Simulation summary

When O<sub>2</sub>SnZn (space group P4mm, tetragonal) is calculated with PBE+D3(BJ), the softest optical mode frequency at q = 0 (negative if unstable) is -201.1 cm^-1.
We ran PBE on δ-WN (space group P-6m2) (+1% uniaxial strain along [1-100]) and found that its softest optical mode frequency at q = 0 (negative if unstable) is 447.9 cm^-1.
When AuF<sub>6</sub>Li (space group R-3, rhombohedral) is calculated with LDA, the softest optical mode frequency at q = 0 (negative if unstable) is 172.1 cm^-1.
When HgNPSi (space group P3m1, trigonal) (uniaxially strained by +1.5% along [11-20]) is calculated with PET-OMat-S (machine-learned potential), the softest optical mode frequency at q = 0 (negative if unstable) is 68.28 cm^-1.
When Br<sub>6</sub>Cs<sub>2</sub>InY (space group Fm-3m, cubic) is calculated with PBEsol, the softest optical mode frequency at q = 0 (negative if unstable) is -30.71 cm^-1.
When Sc2AgSiN4 (space group P-6m2) is calculated with PET-MAD-S 1.6 (machine-learned potential), the softest optical mode frequency at q = 0 (negative if unstable) is 98.12 cm^-1.
We ran PBEsol on CNTiW (space group R3m, rhombohedral) and found that its softest optical mode frequency at q = 0 (negative if unstable) is 176.7 cm^-1.
When C<sub>2</sub>NbTa (space group P-6, hexagonal) is calculated with PET-MAD-S 1.6 (machine-learned potential), the softest optical mode frequency at q = 0 (negative if unstable) is 131.3 cm^-1.
When TiWAl2Ni2 (space group Imm2) is calculated with EAM (force field), the softest optical mode frequency at q = 0 (negative if unstable) is 43.17 cm^-1.
We ran PET-OMat-S (machine-learned potential) on NiS<sub>6</sub>SnY<sub>2</sub> (space group P-6m2, hexagonal) and found that its softest optical mode frequency at q = 0 (negative if unstable) is -70.84 cm^-1.
When unstrained La2O3 (P-3m1) is measured, the electronic permittivity is 4 (from refractive index squared). When unstrained La2O3 (phase not stated) is measured, the refractive index is 1.88 (at 525 nm, approximate, for 500-550 nm). When La<sub>2</sub>O<sub>3</sub> (space group P6/mmm, hexagonal) (under biaxial strain of -1% in the (0001) plane) is calculated with PBEsol, the softest optical mode frequency at q = 0 (negative if unstable) is 77.97 cm^-1, the direction-averaged optical dielectric constant is 3.748 and the orientationally averaged refractive index in the long-wavelength limit is 1.936.
When ScInN2 (space group R-3m) is calculated with SevenNet-0 (machine-learned potential), the softest optical mode frequency at q = 0 (negative if unstable) is 138.2 cm^-1.
When Hg<sub>4</sub>S<sub>7</sub>SeZn<sub>4</sub> (space group P3m1, trigonal) is calculated with Stillinger-Weber (force field), the softest optical mode frequency at q = 0 (negative if unstable) is 23.11 cm^-1.
When NbSe<sub>8</sub>W<sub>3</sub> (space group P-6m2, hexagonal) is calculated with rVV10, the softest optical mode frequency at q = 0 (negative if unstable) is 13.99 cm^-1.
We ran WC on SSn<sub>3</sub>Te<sub>2</sub> (space group P-3m1, trigonal) and found that its softest optical mode frequency at q = 0 (negative if unstable) is 34.25 cm^-1.
We ran r²SCAN on 2H-Au (shear strain of +1.8% between the [1-100] and [0001] directions) and found that its softest optical mode frequency at q = 0 (negative if unstable) is 33.83 cm^-1.
When GeSi<sub>3</sub> (space group P-4m2, tetragonal) (under biaxial strain of +1.5% in the (100) plane) is calculated with PBEsol, the softest optical mode frequency at q = 0 (negative if unstable) is 118.3 cm^-1.
We ran PBEsol on zircon-type O<sub>4</sub>PY (shear strain of +4.5% between the [100] and [001] directions) and found that its softest optical mode frequency at q = 0 (negative if unstable) is 109.9 cm^-1.
When Cl<sub>3</sub>Cu<sub>4</sub>I (space group P-43m, cubic) (under biaxial strain of -2% in the (111) plane) is calculated with MACE-MPA-0 (machine-learned potential), the softest optical mode frequency at q = 0 (negative if unstable) is 40.09 cm^-1.
We ran SevenNet-l3i5 (machine-learned potential) on AgCu<sub>5</sub>Pb<sub>2</sub> (space group Amm2, orthorhombic) and found that its softest optical mode frequency at q = 0 (negative if unstable) is 48.17 cm^-1.
When SrTiO2Se (space group Pmm2) is calculated with SevenNet-0 (machine-learned potential) (remark: doubtful: it relaxed to a cell whose proportions differ from the given one's by over 8%), the softest optical mode frequency at q = 0 (negative if unstable) is -115.7 cm^-1.
We ran PET-OMAD-S (machine-learned potential) on BaS<sub>6</sub>SrZr<sub>2</sub> (space group P-6m2, hexagonal) and found that its softest optical mode frequency at q = 0 (negative if unstable) is -98.82 cm^-1.
Measurements on unstrained MgO (periclase, Fm-3m) find a refractive index of 1.73 (single crystal, visible). Measurements on unstrained MgO (rocksalt, Fm-3m) find an electronic permittivity of 2.95 (single crystal, 295 K, infrared reflectance). When rock-salt MgO (under biaxial strain of +2% in the (001) plane) is calculated with PBE, the softest optical mode frequency at q = 0 (negative if unstable) is 305.0 cm^-1, the direction-averaged optical dielectric constant is 3.275, the orientationally averaged refractive index in the long-wavelength limit is 1.810 and the extraordinary minus ordinary refractive index is -0.022.
When Ba<sub>2</sub>NbO<sub>6</sub>P (space group P4/mmm, tetragonal) is calculated with MACE-MPA-0 (machine-learned potential) (remark: doubtful: it relaxed to a cell whose proportions differ from the given one's by over 8%), the softest optical mode frequency at q = 0 (negative if unstable) is -704.7 cm^-1.
When hexagonal GaTe is calculated with r2SCAN+D4, the softest optical mode frequency at q = 0 (negative if unstable) is 15.69 cm^-1.
We ran PBE on ScAlPAs (space group Pmm2) and found that its softest optical mode frequency at q = 0 (negative if unstable) is 87.92 cm^-1.
When Cd<sub>2</sub>PbSSe<sub>2</sub> (space group P-3m1, trigonal) is calculated with PET-OMAD-S (machine-learned potential), the softest optical mode frequency at q = 0 (negative if unstable) is 53.52 cm^-1.
We ran Tersoff (force field) on 2H-Ge (shear strain of +2.4% between the [11-20] and [0001] directions) and found that its softest optical mode frequency at q = 0 (negative if unstable) is 109.9 cm^-1.
Experimentally, unstrained ClFPb (P4/nmm) has a refractive index of 2.15 (single crystal, at 420 nm). When ClFPb (space group P6<sub>3</sub>/mmc, hexagonal) (uniaxially strained by -0.5% along [0001]) is calculated with PBE, the softest optical mode frequency at q = 0 (negative if unstable) is 27.31 cm^-1, the direction-averaged optical dielectric constant is 4.549, the orientationally averaged refractive index in the long-wavelength limit is 2.133 and the extraordinary minus ordinary refractive index is -0.004.
When L12 TiZn<sub>3</sub> (space group Pm-3m, cubic) (using the VZn<sub>3</sub> cell parameters) is calculated with PBE, the softest optical mode frequency at q = 0 (negative if unstable) is 156.7 cm^-1.
When hcp Hf is calculated with RPBE, the softest optical mode frequency at q = 0 (negative if unstable) is 81.04 cm^-1.
When wurtzite CdS is calculated with PBE+D4, the softest optical mode frequency at q = 0 (negative if unstable) is 37.15 cm^-1.